With LDA, we obtain for AgGaSe2 (R-3m) a lowest optical phonon at the zone centre (negative if imaginary) of 74.36 cm⁻¹.
With r²SCAN, we obtain for Li4NI (R-3m) a calculated band gap of 2.17 eV.
Calculations on Y4Au3Li (P4/mmm) (biaxially strained by +2.4% in the (001) plane) with HSEsol yield a calculated band gap of 0.00 eV.
Calculations on BaCa3Se4 (Pm-3m) with PET-OMAD-S (machine-learned potential) yield a transverse speed of sound in a polycrystal of 2.597 km/s and an elastic Debye temperature of 281.5 K.
Calculations on BiFeB2O6 (R-3) with HISS (remark: not the ground state) yield a lowest optical phonon at the zone centre (negative if imaginary) of 117.8 cm⁻¹.
Calculations on Rb2K2AuICl2 (P2/m) with rev-vdW-DF2 (remark: doubtful) yield a mean electron mass of 0.60 electron masses.
With rVV10, we obtain for ordered PtSe1.5Te0.5 (P3m1) (-2% [1-100] uniaxial strain) a lowest optical phonon at the zone centre (negative if imaginary) of 32.10 cm⁻¹.
Calculations on TaCoSn (F-43m) (at the lattice parameters of VCoSn) with r²SCAN yield a calculated smallest direct gap of 1.782 eV.
Calculations on MgIn2GeN4 (I-42m) (-0.5% biaxial strain in the (100) plane) with r²SCAN yield a calculated band gap of 1.24 eV.
Calculations on gamma-gallium monoselenide (-1% [1-100] uniaxial strain) with HSE06+D3 (remark: without LO-TO splitting) yield a top optical phonon of 313 cm⁻¹. In the lab, unstrained GaSe (γ, R3m) shows a highest zone-centre phonon of 307.4 cm⁻¹ (single crystal, 298 K, A1 mode, Raman scattering).
Calculations on ordered InGa0.5Al0.5O3 (P-6m2) with LDA (remark: doubtful: it includes the strain energy of another functional's geometry) yield an energy of formation of -2.32 eV per atom.
Calculations on HfZr3O (Pm-3m) with TM yield an energy of formation of -1.17 eV per atom.
With PET-OMAD-S (machine-learned potential), we obtain for KNa2PO4 (I-42m) a shear modulus (Hill average) of 21.56 GPa, a Young's modulus (Hill average) of 56.14 GPa, an elastic constant C11 of 108.2 GPa, an elastic constant C12 of 19.65 GPa, an elastic constant C13 of 36.84 GPa and an elastic constant C33 of 47.29 GPa.
Calculations on NbCoNiSi2 (F222) with HSE06 (remark: doubtful) yield a highest zone-centre vibration of the computed cell of 551.2 cm⁻¹ and an energy of mixing from NbNi2Si2 and NbCo2Si2 in the I4/mmm structure of -36.55 meV/atom.
With r²SCAN, we obtain for Zr3Ga (Pm-3n) a volume of 20.8 Å³ per atom.
Calculations on ScZnSn (Cmcm) with HSE06 yield a calculated band gap of 0.00 eV.
Calculations on MgZrIrAl (F-43m) with SG4 (remark: without LO-TO splitting) yield a top optical phonon of 340 cm⁻¹.
Calculations on ordered Sc1.5Ga0.5YN3 (P3m1) (at the lattice parameters of Sc3In2GaN6) with vdW-DF2 yield a calculated band gap of 1.92 eV.
With HSE06, we obtain for Co2RuSn (Fm-3m) (remark: doubtful: the cell is unstable against strain in DFT) a longitudinal speed of sound in a polycrystal of 4.988 km/s, a transverse speed of sound in a polycrystal of 2.703 km/s and an elastic Debye temperature of 369.1 K.
Calculations on CaNiGeH (P4/nmm) with HSE06 (remark: doubtful: it includes the strain energy of another functional's geometry) yield an energy of formation of -0.51 eV per atom.
With r2SCAN+SOC, we obtain for WC-type molybdenum monophosphide (+0.8% [1-100] uniaxial strain) a volume of 14.5 Å³ per atom. In experiments on unstrained MoP (P-6m2), the volume is 14.35 Å³/atom (diffraction).
Calculations on Cu4ZrS4 (I-42m) with r²SCAN yield a volume of 18.3 Å³ per atom.
With MS-B86bl, we obtain for InGa2BSb4 (Pm) (remark: doubtful: the average over energy may be far from the value at the Fermi level itself, and can even change the other way) a density of states within about 0.2 eV of the Fermi level of 0.051 states/eV per atom.
Calculations on SrLaAg2Ga2 (P-3m1) with r²SCAN (remark: without LO-TO splitting) yield a top optical phonon of 157 cm⁻¹.
Calculations on Cd2HgZnS4 (P3m1) with rMS-RPBEl yield a volume of 24.7 Å³ per atom.
With PBEsol, we obtain for HfSnPtSe6 (Cm) a calculated band gap of 0.65 eV.
Calculations on Si7Ge5P16 (P1) with PBEsol yield a highest zone-centre vibration of the computed cell of 513.7 cm⁻¹ and an energy of mixing from Si3P4 and Ge3P4 in the P31c structure of 1.717 meV/atom.
Calculations on SiAsH (R3m) with r2SCAN+D3(BJ) yield a volume of 19.1 Å³ per atom.
With PBEsol, we obtain for ordered Hg0.8Mg0.2Se0.8Te0.2 (Imm2) a volume of 29.5 Å³ per atom.
Calculations on Nb4Co4Ga2BiSb (I-4) with r²SCAN (remark: doubtful) yield a mean electron mass of 0.52 electron masses.
With r²SCAN, we obtain for Li2CdBr4 (P-42m) a density of 3.636 g/cm³, a mean distance to the nearest neighbour of 2.546 Å, a lattice constant a of 5.904 Å, a lattice constant c of 5.843 Å and a mean distance from the Cd site to its 4 nearest neighbours of 2.622 Å.
With r²SCAN, we obtain for Sc5Co4Pt (P4/mmm) a density of 6.817 g/cm³, a mean distance to the nearest neighbour of 2.723 Å, a lattice constant a of 3.181 Å, a lattice constant c of 15.78 Å and a mean distance from the Pt site to its 8 nearest neighbours of 2.817 Å.